DFT results

With r²SCAN+rVV10, we obtain for the Ca₃La₈N₉H₂ (4 0 1) surface [#12] a surface energy of 0.9 J m-2.
With r²SCAN+rVV10, we obtain for TlBiO₂(NO₃)₂ [#17] a cell volume per atom of 12 Å³ per atom.
With r2SCAN, we obtain for AcRhGe [#62] a cell volume per atom of 22 Å³ per atom.
With PBE barriers and bonds in kinetic Monte Carlo, we obtain for Rh/Rh(100) at 700 K and 3 ML/s a log₁₀ of the nucleation density in islands/cm² of 12.48 and an uncovered seed fraction at 1 ML of 8.55 %.
With r2SCAN, we obtain for Pb2O(SeO4) [C2/m] a cell volume per atom of 17 Å³ per atom.
With r2SCAN, we obtain for LaPd₂In [#194] a calculated density of 8.76 g/cm^3, an energy relative to the most stable decomposition products of -9 meV atom⁻¹, a crystal binding energy relative to isolated atoms of 4.48 eV atom⁻¹ and a DOS at the Fermi level of 0.49 per eV per atom.
With PBE, we obtain for the Cl-Si(O)(O)-S-Si-Cl dimer at ε = +0.5% a destabilisation due to strain and steric congestion of 1.76 eV per dimer and an ionisation potential of 5.72 eV.
With HSE06, with the vacuum from r²SCAN+rVV10, we obtain for the (0 0 1) surface plane of NbO₂Br (niobium dioxide bromide) [#11] an ionization energy I from DFT-HSE06 of 7.91 eV and an electron affinity (EA) from the HSE06 hybrid functional of 5.16 eV.
With r²SCAN+rVV10, we obtain for CsMgP [#129] a calculated band gap Eg of 1.5 eV.
With r2SCAN, we obtain for KSrLaF₆ [#44] a calculated density of 4.17 g/cm^3, an energy relative to the most stable decomposition products of 19 meV atom⁻¹ and a crystal binding energy relative to isolated atoms of 5.39 eV atom⁻¹.
Calculations on Y3H5Se [P4/nmm] with r²SCAN+rVV10 yield a cell volume per atom of 13 Å³ per atom.
With r2SCAN, we obtain for 1T-silicon(IV) sulfide [#164] a total magnetic moment per atom of 0.0 μB/atom.
With r²SCAN+rVV10, we obtain for the Pb₂CdI₆ (101̄0) surface [#162] a surface energy of 0.2 J m-2.
Calculations on the Ce₃Ta₂N₆ (0 0 1) surface [#139] with r2SCAN yield a surface energy of 1.4 J m-2.
Calculations on spinel Sn3N4 [Fd-3m] with HSE06 yield a calculated band gap Eg of 1.7 eV. In the lab, it shows a band gap of 1.6 eV (powder, soft X-ray absorption and emission spectroscopy).
With r2SCAN, we obtain for Sr3Ca3IrPt2 [P3m1] a calculated density of 5.93 g/cm^3, an energy relative to the most stable decomposition products of 67 meV atom⁻¹, a crystal binding energy relative to isolated atoms of 3.91 eV atom⁻¹ and a DOS at the Fermi level of 0.51 per eV per atom.
With r2SCAN, we obtain for GaHf₁₁N₁₂ [#38] a heat of formation of -1.8 eV atom⁻¹.
Calculations on BaAu₂ [#191] (compare: mixture) with RPBE yield a volume V from the Hammer–Hansen–Nørskov functional (RPBE) of 30.54 Å³ per atom and an E_form (GGA-RPBE) of -0.785 eV atom⁻¹. When BaAu2 (P6/mmm) is measured, the volume is 27.44 Å³/atom (diffraction).
Calculations on Ag₂Re₃Se₆ [#15] with HSE06 yield a calculated direct gap Eg^dir of 1.79 eV.
Calculations on ScNi5 [P6/mmm] with r2SCAN yield a cell volume per atom of 12 Å³ per atom. Measurements on ScNi5 (P6/mmm) find a volume of 12.34 Å³/atom (diffraction).
Calculations on the LiAc₄AsTe₄ (0001) surface [#166] (alt. termination) with r2SCAN yield a surface energy of 0.3 J m-2.
Calculations on Ba₂La₅Cu₁₂ [#166] with r2SCAN yield a calculated band gap Eg of 0.0 eV.
With HSE06, we obtain for Sr₁₃Ti₁₂GeO₃₉ [#148] a calculated band gap Eg of 3.4 eV.
Calculations on LuHfCu4 [P4/mmm] with r2SCAN yield a cell volume per atom of 16 Å³ per atom.
With our DFT code (PBEsol), we obtain for TiN: the TiN(001) surface with 1 N, 1 O and 2 H added, structure 322842 an energy difference ΔE with respect to the starting configuration of -4.51 eV.
With VASP (PBEsol with hybrid band edges), we obtain for WSe₂:Nb (N_Nb = 10^20.6 cm⁻³, T_growth = 1100 °C, anion share = 0.7) a log₁₀ of the hole density in cm⁻³ of 20.60, an acceptor energy level of 0.139 eV and a supersaturation (μ − μ_sat) of -0.171 eV.
Calculations on YZr3Si4 [Pmmn] with r2SCAN yield a calculated band gap Eg of 0.0 eV.
Calculations on tetragonal LiYO₂ with rev-vdW-DF2 yield a cell volume per atom of 13 Å³ per atom. Experimentally, LiYO2 (P21/c) has a volume of 12.87 Å³/atom (diffraction).
Calculations on the (101̄1) surface plane of ThSi₂ (thorium disilicide) [#191] with PBE yield a WF of 3.8 eV.
With our DFT code (PBEsol), we obtain for Si: silicon with 1 P and 2 Sb added, and 4 Si removed, in charge state +2, structure 297db5 an energy difference ΔE with respect to the starting configuration of 0.01 eV.
Calculations on CeOs₃ [#221] with PBE yield a cell volume per atom of 17 Å³ per atom.
Calculations on GaTi₄VO₁₂ [#1] with r²SCAN+rVV10 yield a calculated density of 4.52 g/cm^3 and a crystal binding energy relative to isolated atoms of 6.45 eV atom⁻¹.